DFT results

Within DFT-PBEsol, a neutral lead vacancy in rhombohedral CdPbSe₂ [R3̄m, no. 166] (28-atom cell) is found to have a calculated widest band gap in the vicinity of the Fermi level of 0.744 eV and a calculated energy separation between the highest filled and lowest empty states of 0.000 eV.
In experiments on Si0.5Ge0.5 (alloy, amorphous), the optical gap is 1.43 eV (film, hydrogenated a-Si,Ge:H, about 50 at.% Ge, magnetron sputtered, Tauc plot). Within WC, As substituting for Si in SiGe [R-3m] (1 in 14) is found to have a calculated widest band gap in the vicinity of the Fermi level of 0.389 eV and a calculated energy separation between the highest filled and lowest empty states of 0.000 eV.
Neutral bismuth on the antimony site in monoclinic BiF₂N₂Sb [C2/c, no. 15] (24-atom cell) was studied in DFT (r2SCAN), where its calculated widest band gap in the vicinity of the Fermi level equals 1.286 eV and its calculated energy separation between the highest filled and lowest empty states equals 1.286 eV.
Within DFT-PBE, a neutral Y interstitial in LiYS2 [R-3m] (28-atom cell) is found to have a calculated widest band gap in the vicinity of the Fermi level of 1.558 eV and a calculated energy separation between the highest filled and lowest empty states of 0.000 eV.
When undoped Bi2S1.5Te1.5 (alloy, R-3m) is measured, the band gap is 0.2 eV (ARPES at 10-80 K). Within HSEsol, a neutral tellurium vacancy (next to 6 Bi) in triclinic ordered Bi₂S₁.₅Te₁.₅ [P1, no. 1] (30-atom cell) is found to have a calculated widest band gap in the vicinity of the Fermi level of 0.708 eV and a calculated energy separation between the highest filled and lowest empty states of 0.708 eV.
Within DFT (r2SCAN), monoclinic ordered Al₀.₅Ga₀.₅As [Cm, no. 8] is found to have a calculated widest band gap in the vicinity of the Fermi level of 1.338 eV and a calculated energy separation between the highest filled and lowest empty states of 1.338 eV.
monoclinic CdO₈W₂Zn [P2, no. 3] was studied in DFT-PBE, where its calculated widest band gap in the vicinity of the Fermi level equals 2.907 eV and its calculated energy separation between the highest filled and lowest empty states equals 2.907 eV.
A neutral strontium vacancy (next to 3 Se and 3 Te) in hexagonal SeSr₃Te₂ [P6̄m2, no. 187] (24-atom cell) was studied in HSE03 (remark: doubtful: the moment doesn't fit the electron count, so bands are partly filled on this k-mesh), where its calculated widest band gap in the vicinity of the Fermi level equals 2.360 eV, its calculated energy separation between the highest filled and lowest empty states equals 0.000 eV, its total spin moment ms of the cell equals 0.998 μ_B and its maximum spin magnetic moment on a single atom equals 0.233 μ_B.
Substitutional arsenic on the selenium site in trigonal In₄S₂SeTe [P3m1, no. 156] (1 in 4) was studied in hybrid DFT (HSE06), where its calculated widest band gap in the vicinity of the Fermi level equals 0.753 eV and its calculated energy separation between the highest filled and lowest empty states equals 0.000 eV.
cubic GeHf₃O₈ [P4̄3m, no. 215] was studied in PBE0, where its calculated widest band gap in the vicinity of the Fermi level equals 6.758 eV and its calculated energy separation between the highest filled and lowest empty states equals 6.758 eV.
Substitutional strontium on the magnesium site in cubic H₆Mg₂Os [Fm3̄m, no. 225] (1 in 8) was studied in hybrid DFT (HSE06), where its calculated widest band gap in the vicinity of the Fermi level equals 4.453 eV and its calculated energy separation between the highest filled and lowest empty states equals 4.453 eV.
orthorhombic Mo₃Se₂Te₆W [Pmm2, no. 25] was studied in HSE06@PBE, where its calculated widest band gap in the vicinity of the Fermi level equals 1.055 eV and its calculated energy separation between the highest filled and lowest empty states equals 1.055 eV.